DFT results

- ordered Zr2AlSb0.5P0.5 [Pm, #6], -1.5% (001) biaxial strain: PBEsol electronic DOS in a window of about ±0.2 eV centered on the Fermi energy 0.362 states/eV per atom, strain energy 5.205 meV atom⁻¹, direction-averaged in-plane stress σip (positive for tension) -2.803 GPa
- ordered Hf0.25Zr0.25Ti0.5W2 [P3m1, #156], +1.2% (0001) biaxial strain: PBEsol electronic DOS in a window of about ±0.4 eV centered on the Fermi energy 0.585 states/eV per atom
- Ag2CoCrF7 [Imma, #74]: PBE+U volume per atom 14.0 Å^3/atom
- Ga5AlP6 [Cm, #8], +2% (001) biaxial strain: PBE0@PBE calculated band-gap energy 2.74 eV
- Ge2Ga2Te5 [P-3m1]: LAK calculated band-gap energy 0.00 eV
- SiO2 [P3121], at 9 GPa: HSE06 calculated minimum vertical band gap 8.399 eV; vs experiment: SiO2 (P42/mnm) at ambient pressure: optical gap = 8.75 eV (single crystal, 290 K, optical absorption threshold)
- Ti3Cu2Al [Pmmn, #59], +2.4% [010] uniaxial strain: LDA volume per atom 14.2 Å^3/atom
- Ba2RuNbO6 [P4/mmm, #123]: PBE electronic DOS in a window of about ±0.2 eV centered on the Fermi energy 0.258 states/eV per atom, spin polarisation in the vicinity of the Fermi level -41.41 %, maximum spin magnetic moment on a single atom 0.955 μ_B